Calculated properties

Task: estimate the HSE06 result for LiCu3TiTe4 (P-43m, No. 215).
Answer: theoretical widest gap in the density of states around E_F 1.754 eV and theoretical highest occupied to lowest unoccupied eigenvalue gap 1.754 eV
Measurements on it find a band gap of 1.34 eV (powder, diffuse reflectance).

Task: estimate the v2-sregTM result for Be substituting for Ge in Hf2Ge (I4/mcm) (1 in 8).
Answer: D(E) averaged from about 0.4 eV below to about 0.4 eV above E_F 0.597 states/eV per atom

Task: estimate the r2SCAN result for MoRu5Co (P3m1).
Answer: D(E) averaged from about 0.4 eV below to about 0.4 eV above E_F 0.922 states/eV per atom, spin polarization P close to the Fermi level -5.10 % and maximum local spin moment 1.793 Bohr magnetons

Task: estimate the PBEsol result for a platinum atom occupying a lithium lattice site in Li4Ca2MgSi2N6 (C2/m, No. 12) (1 in every 12 substituted).
Answer: net μ_spin per cell 1 Bohr magnetons and maximum local spin moment 0.254 Bohr magnetons

Task: estimate the HSE12 result for the (010) surface of Y7Pt2Se2 (Imm2) (15.1 Å film) (remark: doubtful: it includes the strain energy of another functional's geometry).
Answer: surface energy σ 1.51 J/m2

Q: What does PBEsol give for a (100) film of Ta7Mo (about 9 Å thick ({110} on the underlying cubic axes), with Cr for the outermost Mo)?
A: The average nearest-neighbor distance is 2.677 Å, the z_max − z_min of the atomic positions is 6.874 Å and the nearest-neighbor distance between a substituted site and the rest of the film is 2.525 Å.

Task: estimate the HSE12 result for Mg3Be3NiO8 (C2/m) (remark: doubtful: the cell and its end members may not have kept one structure).
Answer: excess enthalpy over a mechanical mixture of Fm-3m Mg6NiO8 and Fm-3m Be6NiO8 117.9 meV per atom

Task: estimate the HSE06 result for the (100) face of Sr2IrNiO6 (I4/m, No. 87) (t_film = 10.9 Å).
Answer: theoretical band gap E_g 0.69 eV